First-principles data

MoVN2 (molybdenum vanadium nitride) in P4/mmm | r²SCAN | density of states within about 0.2 eV of the Fermi level 0.741 states/eV per atom | mean Fermi velocity 4.221 10⁵ m/s
intermetallic Li2AuSn in F-43m | GGA-PBEsol | elastic constant C44 53.31 GPa | Poisson's ratio (Hill average) 0.311
cubic perovskite SrFeO3 in Pm-3m | GGA-PBEsol | lattice constant a 3.792 Å | density 5.829 g/cm³ | mean distance to the nearest neighbour 2.053 Å [measured: a = 3.869 Å (perovskite type), density 5.488 g/cm³ (perovskite, from unit-cell volume)]
Pb3Nb2O8 (lead niobium oxide) in C2 | HSE | theoretical band gap 4.16 eV [measured: Pb3Nb2O8 (phase not stated): band gap 2.72 eV]
Zn5STe4 in R3m | PET-MAD-S 1.6 (machine-learned potential) | formation energy -0.63 eV/atom
KInH2S2 in Pm | GGA-PBE (remark: doubtful: it includes the strain energy of another functional's geometry) | formation energy -0.44 eV/atom
HfTi8 in Amm2, -1% biaxial strain in the (001) plane | GGA-PBEsol | longest distance from Hf to its first shell of neighbours 3.064 Å | strain normal to the (001) plane 0.742 %
tetragonal BiOI in P4/nmm, +0.8% biaxial strain in the (001) plane | PBE+D3(BJ) | lowest optical phonon at the zone centre (negative if imaginary) 47.44 cm⁻¹ | mean electronic relative permittivity 8.015 | long-wavelength refractive index (mean over directions) 2.831
intermetallic PdAuAg6 in P4/mmm, -1.6% (001) biaxial strain | MACE-MPA-0 (machine-learned potential) | volume 17.4 Å³/atom
ZrSi7C8 in P3m1 | GGA-PBE | density 3.567 g/cm³ | mean distance to the nearest neighbour 1.917 Å | lattice constant a 3.141 Å | lattice constant c 20.92 Å | mean distance from the Zr site to its 4 nearest neighbours 2.131 Å
high quartz (silicon dioxide) | GGA-PBEsol | formation energy -2.76 eV/atom [measured: SiO2 (alpha quartz, P3121): formation enthalpy -910.94 kJ/mol]
BAlPSb in R3m, at a pressure of 4 GPa | PET-OMat-S (machine-learned potential) | volume 17.5 Å³/atom
cubic perovskite strontium hafnate | SCAN | theoretical smallest direct gap 4.590 eV [measured: SrHfO3 (Pnma): band gap 6.1 eV (film, spectroscopic ellipsometry)]
In3GaTe4 in I422 | GGA-PBE | volume 32.0 Å³/atom
Ti2SiO6 in C222 | LDA+U | theoretical smallest direct gap 3.932 eV
alpha-cesium perrhenate | HSE06@PBE | theoretical smallest direct gap 5.852 eV
GeSiN2O in Cm, -1.5% (001) biaxial strain | PET-OMat-S (machine-learned potential) | energy relative to the unstrained cell 5.100 meV/atom | mean in-plane stress, positive in tension -4.176 GPa
intermetallic Ag9InSn2 in P-6m2, +2.4% (11-20) biaxial strain, out-of-plane dimension fixed | GGA-PBE | density of states within about 0.4 eV of the Fermi level 0.328 states/eV per atom | energy relative to the unstrained cell 9.588 meV/atom | mean in-plane stress, positive in tension 3.130 GPa
bcc gold | GGA-PBEsol | volume 17.0 Å³/atom [measured: Au (Fm-3m): volume 16.88 Å³/atom (293 K, diffraction)]
In3GaAl2N6 (indium gallium aluminum nitride) in Cm, -1.2% (001) biaxial strain | rev-vdW-DF2 | hole mass (harmonic mean over directions) 0.381 m_e
intermetallic MnFe2Co2 in Fmmm, +2.25% (001) biaxial strain | GGA-PBEsol | longest distance from Fe to its first shell of neighbours 2.474 Å | strain normal to the (001) plane -1.606 %
ZrHfO4 (zirconium hafnium oxide) in P21/c | MACE-MPA-0+D3(BJ) (machine-learned potential) (remark: without LO-TO splitting) | highest zone-center phonon 752 cm-1
Hf4CN3 in Pm-3m | rev-vdW-DF2 | density of states within about 0.2 eV of the Fermi level 0.266 states/eV per atom
TiGe (titanium germanide) in P63/mmc | PBE+SOC | density of states within about 0.2 eV of the Fermi level 0.459 states/eV per atom | mean Fermi velocity 3.321 10⁵ m/s
MgMnSeTe in Pm, +2% strain along the [001] axis, no transverse cell relaxation | GGA-PBEsol | magnetic moment 0.00 μB/atom
Cd6S5Se in P3m1 | GGA-PBEsol | formation energy -0.63 eV/atom
W4Se3Te5 in P3m1 | GGA-PBE (remark: doubtful: it includes the strain energy of another functional's geometry) | formation energy -0.18 eV/atom
MgZnGe2O6 in R3, -2% (0001) biaxial strain | GGA-PBEsol | lattice constant a 4.870 Å | lattice constant c 14.02 Å | density 5.725 g/cm³ | mean distance to the nearest neighbour 1.884 Å | shortest distance from Zn to its first shell of neighbours 1.974 Å | longest distance from Zn to its first shell of neighbours 1.974 Å
intermetallic Ru2NiAl3 in Cmmm, -1.5% (001) biaxial strain | SevenNet-l3i5 (machine-learned potential) | energy relative to the unstrained cell 5.161 meV/atom | mean in-plane stress, positive in tension -4.121 GPa
Li4SrSe2I2 in P4/mmm | GGA-PBEsol | volume 27.5 Å³/atom
GaAl3N4 (gallium aluminum nitride) in P-4m2, -1.2% (110) biaxial strain | CHGNet 0.3.0 (machine-learned potential) | lowest optical phonon at the zone centre (negative if imaginary) 146.6 cm⁻¹
antifluorite beryllium carbide | LDA | bulk modulus 216 GPa